ordered GaTe₀.₅Se₀.₅ (space group P3m1), 2D sheet, N = 3 layers
functional: HSE06@PBE
computed band gap: 1.3 eV
measured: GaTe0.5Se0.5 (alloy, monoclinic, C2/m): band gap 1.8 eV (nanostructure, photoluminescence)

monoclinic GaInO₃(100) surface (space group C2/m), 19.1 Å thick
functional: HSE06@PBE
remark: doubtful: the step to a band edge, which was taken from another method's bands, may not hold here
ionization potential: 7.9 eV

silicon dioxide (space group P1), neutral V_O center (site 5 of 8), 24 atoms per supercell
functional: DFT-PBEsol
average nearest-neighbor outward relaxation at the defect site: -0.280 Å
maximum host-atom displacement: 0.312 Å

AuGaMg (space group P6̄2m), In_Au center (next to 6 Ga and 3 Mg), x_In = 11.1%
functional: DFT-PBEsol
electronic density of states near the Fermi level (within about 0.4 eV): 0.298 states/eV per atom

2H-tin(IV) sulfide (space group P3̄m1), 2D sheet, N = 2 layers
functional: PBE+D3(BJ)
hole effective mass mh* harmonically averaged over directions: 0.435 m0

BiLi₂NbO₆ (space group R3), Zr_Bi center, on 1 of 4 sublattice sites
functional: DFT (LDA)
remark: doubtful
substitution energy E_sub: -6.5 eV

Al5As4Sb (space group R3m)
functional: DFT-PBEsol
vt (polycrystal): 3.090 km/s
elastic Debye temperature θD: 354.2 K

MoTaZr(010) surface (space group Cmmm), 20.8 Å thick
functional: WC
computed band gap: 0.0 eV

ordered InSb₀.₅As₀.₅(100) surface (space group P4̄m2), 20.4 Å thick
functional: PBEsol0
computed Eg^dir: 1.118 eV
measured: InSb0.5As0.5 (alloy, zinc blende, F-43m): band gap 0.11 eV (film, 5 K, magneto-infrared transmission)

ordered Mg₀.₄Zn₀.₆O (space group R3m), Ga_Zn center (site 3 of 3), x_Ga = 11.1%
functional: DFT-PBEsol
lattice parameter a: 3.239 Å
unit cell dimension c: 39.53 Å
average nearest-neighbor distance at the 4-coordinate dopant site: 1.893 Å
lattice volume change on a per-atom basis: 0.823 %

Mg3ZnF8 (space group Immm)
functional: SevenNet-l3i5 (machine-learned potential)
volume: 12 Å³ per atom

AlAs₂BiGa₂InSb (space group Pm)
functional: DFT-PBEsol
average distance between Sb and its 4 nearest neighbours: 2.663 Å
average distance between Bi and its 4 nearest neighbours: 2.706 Å

wurtzite CdSe (space group P63mc), (10-10) surface, 14.9 Å film
functional: DFT-PBEsol
computed band gap: 1.0 eV
measured: bulk CdSe (α, P63mc): band gap 1.74 eV (298 K)

SrHfO3 (space group Pnma)
functional: DFT-PBEsol
lattice parameter a: 5.766 Å
lattice constant b: 8.115 Å
unit cell dimension c: 5.735 Å
D_calc: 7.775 g cm⁻³
average nearest-neighbor distance: 2.159 Å
average distance between Hf and its 6 nearest neighbours: 2.071 Å
measured: a = 4.069 Å (perovskite, on the paper's own axes), density 7.6 g/cm³ (orthorhombic perovskite)

Si₃TiV₄(101) surface (space group I4/mcm), 4.2 Å thick
functional: DFT (LDA)
remark: doubtful: it includes the strain energy of another functional's geometry
surface formation energy: 2.4 J/m^2

BiSbTe3 (space group R3m)
functional: PBE+D3(BJ)
volume: 32 Å³ per atom